First-principles data

formula & space group & theory & remark & theoretical band gap [eV] & experimental value \\
\hline
RbPaO₃ & Pm3̄m, cubic & DFT-r2SCAN & - & 3.38 & - \\
lutetium carbodiimide & R3̄c, rhombohedral & DFT-HSE06 & - & 5.41 & - \\
LiBe₄P₃ & R3̄m, rhombohedral & DFT-HSE06 & - & 1.43 & - \\
Ag₂In₂SiSe₆ & Cc, monoclinic & DFT-HSE06 & - & 1.42 & band gap 1.76 eV (100 K, optical absorption edge) \\
beta-InSe & P63/mmc & DFT-HSE06 & - & 1.07 & band gap 1.34 eV (as the energy of the lowest free exciton, at 17 K, by optical absorption, on a single crystal) \\
Sr(IO3)2·H2O & P21/c & r²SCAN0 & - & 6.50 & - \\
SiAsSe & P-1 & r²SCAN+rVV10 & - & 1.37 & - \\
KNdZnTe3 & Cmcm & DFT-HSE06 & 4f levels left out & 1.94 & - \\
BiAl₂Se₄ & P4/nnc, tetragonal & r²SCAN+rVV10 & - & 2.67 & - \\
SrPb₂SnTe₄ & P4/mmm, tetragonal & DFT-HSE06 & - & 1.04 & - \\
FeNiAs₄ & P2/m, monoclinic & DFT-r2SCAN & - & 0.00 & - \\
magnesium germanium phosphide & I4̄2d, tetragonal & DFT-r2SCAN & - & 1.74 & MgGeP2 (sphalerite, F-43m): band gap 2.0 eV \\
CuSbS & Pnma, orthorhombic & DFT-HSE06 & - & 0.62 & - \\
TmCuSe₂ & P3m1, trigonal & r²SCANh & 4f levels left out & 2.05 & - \\
AgScSe2 & P-3m1 & r²SCANh & - & 1.57 & - \\
Zr₃Si₂ & P4/mbm, tetragonal & rev-vdW-DF2 & - & 0.00 & - \\
SrMg₃SnN₄ & Cm, monoclinic & DFT-r2SCAN & - & 1.40 & - \\
pyrite-type GeN₂ & Pa3̄, cubic & DD-r²SCANH with spin-orbit coupling & - & 4.09 & - \\
Cu2ZnSiSe2S2 & P1 & DFT-HSE06 & - & 2.40 & - \\
Hf2TiO6 & Pbcn & DFT-HSE06 & - & 5.12 & - \\
Sr₂MgOsO₆ & I4/m, tetragonal & DFT-HSE06 & - & 0.84 & - \\
Sc₃CoGe₃ & C2/m, monoclinic & DFT-r2SCAN & - & 0.00 & - \\
YInN2 & Pna21 & DFT-HSE06 & - & 2.59 & - \\
orthorhombic Ba2SiO4 & Pnma & DFT-HSE06 & - & 6.48 & - \\
BaCa₂Sb₂ & P3̄m1, trigonal & HSE06 with spin-orbit coupling & - & 1.62 & - \\
TiSnO₄ & Cmmm, orthorhombic & DFT-r2SCAN & - & 2.19 & - \\
BaBi2O6 & P-31m & DFT-HSE06 & - & 2.82 & optical gap 2.6 eV (diffuse reflectance) \\
BeCdSi₂As₄ & I4̄, tetragonal & DFT-HSE06 & - & 1.81 & - \\
BaLaSb & I4/mmm, tetragonal & DFT-r2SCAN & - & 0.00 & - \\
Sr₂CdAs₂ & Cmc2₁, orthorhombic & evGW0 & - & 1.42 & - \\
Ca2AsTe & C2/m & DFT-r2SCAN & - & 0.17 & - \\
thortveitite-type magnesium pyroarsenate & C2/m, monoclinic & DFT-r2SCAN & - & 4.31 & - \\